{"compound": "rhombohedral cesium germanium chloride", "method": "PBE", "theoretical smallest direct gap [eV]": 2.092}
{"compound": "LaTaO4", "space_group": "P2/c", "system": "(010) surface, 17.0 Å film", "method": "PBE0@PBE", "theoretical smallest direct gap [eV]": 6.782}
{"compound": "rubidium carbonate (Rb2CO3)", "space_group": "P6_3/mcm, #193", "method": "PBE0@PBE", "theoretical smallest direct gap [eV]": 6.459}
{"compound": "rocksalt indium nitride", "space_group": "Fm-3m, #225", "method": "PBE", "remark": "doubtful: the gap is so narrow that the bands may be crossed or inverted", "theoretical smallest direct gap [eV]": 0.894, "experiment": "InN (P63mc): band gap = 0.7 eV (photoluminescence)"}
{"compound": "Nb3N5", "space_group": "Cmcm, #63", "system": "(001) face, 5.2 Å thin film", "method": "PBE", "theoretical smallest direct gap [eV]": 0.505}
{"compound": "alpha-PbO", "space_group": "P4/nmm", "system": "sheet, 5 layers", "method": "PBE0@PBE", "theoretical smallest direct gap [eV]": 3.587, "experiment": "bulk PbO (P4/nmm): smallest direct gap = 2.84 eV (300 K, optical absorption)"}
{"compound": "orthorhombic tantalum(V) nitride", "method": "PBE0@PBE", "theoretical smallest direct gap [eV]": 3.221}
{"compound": "CsCNS", "system": "(100) film, about 8 Å thick, with Te for the outermost S", "method": "HSE06@PBE", "theoretical smallest direct gap [eV]": 4.345}